Hf₄PbSrBa₂O₁₂ [No. 139]; HSE06; calculated band gap 5.25 eV
pyrite-type RuSe₂; HSE06@PBE; calculated band gap 0.96 eV [expt.: band gap = 0.9 eV]
MnS₂ [No. 205]; PBEsol; calculated band gap 0.00 eV
wurtzite MgSe, (11-20) surface, 4.2-Å-thick slab; HSE06@PBE; calculated band gap 4.01 eV [expt.: bulk MgSe (zinc blende, F-43m): band gap = 4.05 eV (300 K)]
hexagonal WO₃ [No. 191], (11-20) surface, 12.4-Å-thick slab; HSE06; calculated band gap 1.86 eV [expt.: WO3 (P6/mmm): band gap = 2.81 eV (nanostructure, UV-vis diffuse reflectance)]
GaTlTe₂ [No. 140], (100) surface, 4.2-Å-thick slab; HSE06@PBE; calculated band gap 1.29 eV [expt.: bulk GaTlTe2 (I4/mcm): band gap = 0.84 eV (thermal gap from electrical transport)]
In₃P₂Sb [No. 44], (100) surface, 8.6-Å-thick slab; PBE; calculated band gap 1.16 eV
CdMgSSe [No. 156], (11-20) surface, 8.4-Å-thick slab; HSE06@PBE; calculated band gap 2.94 eV
V₂YLaO₈ [No. 119], (100) surface, 7.3-Å-thick slab; PBE; calculated band gap 3.12 eV
VTaO₅ [No. 11]; PBE; calculated band gap 1.79 eV
Mn₂PtNi [No. 139]; PBEsol (remark: not the ground state); calculated band gap 0.00 eV
CaCdGeP2 [P63mc], (11-20) surface, 7.9 Å film; PBE0+D3(BJ)-ATM (remark: doubtful: the step to a band edge, which was taken from another method's bands, may not hold here); calculated band gap 0.92 eV
tetragonal LaC₂ [No. 139], (001) surface, 9.8-Å-thick slab; PBE+D3(BJ); calculated band gap 0.00 eV [expt.: bulk LaC2 (tI6 (CaC2 type), I4/mmm): band gap = 0 eV (a metal, no gap)]
ellisite (Tl₃AsS₃) [No. 160]; PBE0; calculated band gap 2.23 eV
CdF2, (111) film, about 10 Å thick; PBE; calculated band gap 3.12 eV
KCl [No. 221]; HSE06@PBE; calculated band gap 6.93 eV [expt.: KCl (Fm-3m): band gap = 8.69 eV (ambient conditions)]
Ag₂Ru [No. 225], (111) surface, 10.8-Å-thick slab; LDA; calculated band gap 0.00 eV
AgAu₄ [No. 71], (001) surface, 22.1-Å-thick slab; PBE; calculated band gap 0.00 eV
Ba₃Cs [No. 225]; r2SCAN; calculated band gap 0.00 eV
MoSTe, two-dimensional (2D) nanosheet; HSE06@PBE; calculated band gap 1.59 eV
BAlAsSb [No. 160], (11-20) surface, 7.8-Å-thick slab; r2SCAN; calculated band gap 0.84 eV
Ga₃B₂As₄Sb [No. 160], (11-20) surface, 5.8-Å-thick slab; PBE; calculated band gap 0.00 eV
ScSb, thin (001)-oriented layer, thickness ≈ 12 Å, Y substituted for the outermost Sc; PBEsol; calculated band gap 0.00 eV
CuP₂ [No. 14]; PBE; calculated band gap 0.81 eV [expt.: band gap = 1.55 eV (optical absorption edge at room temperature)]